* rhombohedral bismuth(III) selenide (R-3m), freestanding sheet, thickness 1 layer: LDA (VWN) theoretical electronic band gap 0.83 eV; vs observed: Bi2Se3 (tetradymite-type, 6 quintuple layers, R-3m): optical gap 0.5 eV (few layers, film, 6 layers, optical absorption)
* HfSnS4 (C2/m), freestanding sheet, 3 ML: LDA (remark: doubtful) work function φ 6.70 eV
* rutile TiO2 (P42/mnm), (110) surface, 12.9 Å film: LDA average nearest-neighbor distance 1.854 angstrom, extent of the slab's atomic coordinates along the surface normal 12.38 angstrom, min. internuclear distance 1.781 angstrom
* GaAlAsSb (Pmm2), Ge(Ga) center, 1/8 substitution: PET-OMat-S (machine-learned potential) substitutional energy 0.80 eV
* NbWTe4 (P-6m2), V(W)^{×} center, vs. pure elements, 24 atoms/cell: rev-vdW-DF2 E_form 2.22 eV
* SrCaZrTiO6 (I-4): MACE-MPA-0 (machine-learned potential) cell volume per atom 12.9 Å^3/atom
* CdNiO2 (P3m1), (11-20) surface, 8.1 Å film: PBE near-Fermi-level density of states (DOS, window half-width ≈ 0.2 eV) 0.468 states/eV per atom, spin polarisation near the Fermi level -88.31 %, largest local magnetic moment (spin contribution) 1.576 Bohr magnetons
* wurtzite ZnTe (P63mc), (10-10) surface, 7.5 Å film: WC E_vac − E_CBM 3.57 eV; vs observed: ZnTe (F-43m): electron affinity 3.5 eV (approximate value)